At the SevenNet-0 (machine-learned potential) level, LuHfNbO<sub>6</sub> (P-31c, #163) (remark: without LO-TO splitting) shows a highest optical phonon frequency at Γ of 689 cm-1.

At the r²SCAN+SOC level, Sc<sub>4</sub>Sb<sub>3</sub>Se (Pmm2, #25) shows a mean density of states in a window of roughly ±0.2 eV centred on E<sub>F</sub> of 0.401 states/eV per atom.

At the r²SCAN+D4+SOC level, CdZn<sub>2</sub>S<sub>2</sub>Se (Cmc2<sub>1</sub>, #36) shows a computed E<sub>g</sub>^dir of 1.977 eV.

At the DFT-r2SCAN level, 3R-CuInO<sub>2</sub> ([0001]–[1-100] shear strain: +1.2%) shows a wavenumber of the lowest-lying optical phonon at the Brillouin zone centre (negative if imaginary) of 127.2 cm-1.

According to DFT-PBEsol, SrPt<sub>2</sub>In<sub>2</sub> (I4/mmm, #139) has a bulk modulus K of 93 GPa.

At the DFT (LDA) level, In<sub>2</sub>SSe<sub>2</sub> (C2/m, #12) shows a formation energy from the elements of -0.55 eV per atom.

At the DFT-HSE06 level, ordered In<sub>0.75</sub>Al<sub>0.25</sub>As<sub>0.25</sub>Sb<sub>0.75</sub> (Amm2, #38) shows a computed energy gap of 0.36 eV.

According to optB86b-vdW, NiPSe<sub>3</sub> (C2/m, #12) (+3.6% biaxial strain in (001), no Poisson relaxation) (remark: not the ground state) has a mean density of states in a window of roughly ±0.2 eV centred on E<sub>F</sub> of 0.532 states/eV per atom, a spin polarization near the Fermi level of 12.05 % and a maximum local spin moment of 1.046 μ_B.

At the DFT-PBEsol level, Ga2O3 (R3m) shows an atomic volume of 10.2 Å³ per atom. Experimentally, Ga2O3 (C2/m) has a volume of 10.44 Å³/atom (273 K, diffraction).

According to DD-RSH-CAM, GaAl<sub>2</sub>P<sub>2</sub>N (Imm2, #44) has a computed E<sub>g</sub>^dir of 1.587 eV.

At the DFT-PBEsol level, AgInAt<sub>4</sub> (I-4, #82) (biaxial ε<sub>∥</sub> = -1.6%, (001) plane) shows an energy relative to the unstrained structure of 0.667 meV per atom and an avg. in-plane stress (+ = tension) of -0.171 GPa.

At the DFT-PBEsol level, Li<sub>3</sub>VO<sub>4</sub> (P-43m, #215) (remark: without LO-TO splitting) shows a highest optical phonon frequency at Γ of 821 cm-1. In the lab, Li3VO4 (Pmn21) shows a highest zone-centre phonon of 884 cm⁻¹ (powder, infrared absorption).

At the HSE12 level, CaScCu<sub>2</sub>Si<sub>2</sub> (P-3m1, #164) shows a bulk modulus K of 79 GPa.

At the MACE-MPA-0 (machine-learned potential) level, Cu<sub>3</sub>Rh<sub>4</sub>Ge<sub>2</sub> (P-3m1, #164) (remark: without LO-TO splitting) shows a highest optical phonon frequency at Γ of 220 cm-1.

At the DFT-r2SCAN level, AgHg2GaSe4 (I-42m) shows a ρ of 6.837 g/cm^3, an average distance from each atom to its closest neighbor of 2.517 Å, an a-axis lattice constant of 6.093 Å, a c-axis lattice parameter of 11.71 Å and a mean distance d<sub>avg</sub> of the 4 nearest atoms from the Ga site of 2.425 Å.

At the SevenNet-l3i5 (machine-learned potential) level, Ca4ZnSe5 (I-4m2) (remark: without LO-TO splitting) shows a highest optical phonon frequency at Γ of 251 cm-1.

According to DFT-PBEsol, YLaNi<sub>4</sub>Ga<sub>2</sub> (P-6m2, #187) has a formation energy from the elements of -0.54 eV per atom.

At the DFT (LDA) level, CsPdO<sub>6</sub>Br (P312, #149) shows an atomic volume of 15.5 Å³ per atom.

At the rVV10 level, PH4Br (P4/nmm) (+3% shear strain between [100] and [001]) shows a computed energy gap of 3.91 eV.

At the Stillinger-Weber (force field) level, ordered Zn<sub>0.5</sub>Hg<sub>0.5</sub>Te (P3m1, #156) (biaxial ε<sub>∥</sub> = +1.5%, (11-20) plane) shows an energy relative to the unstrained structure of 3.134 meV per atom and an avg. in-plane stress (+ = tension) of 1.073 GPa.

According to GFN1-xTB (tight binding), TiSe<sub>2</sub> (Pbcn, #60) (remark: doubtful: it relaxed to a cell whose proportions differ from the given one's by over 8%) has a mean density of states in a window of roughly ±0.4 eV centred on E<sub>F</sub> of 1.708 states/eV per atom.

According to PBE0, InAsO<sub>4</sub> (Cmcm, #63) has a computed energy gap of 4.14 eV.

At the rVV10 level, In2GaAl3Se3S3 (P31m) shows a bulk modulus K of 31 GPa.

At the GLLB-SC level, anti-La2O3-type Mg<sub>3</sub>Sb<sub>2</sub> ([0001] axis strained by +1.5%, remaining dimensions unchanged) shows a computed energy gap of 1.13 eV. Experimentally, unstrained Mg3Sb2 (α, P-3m1) has a band gap of 0.82 eV (298 K).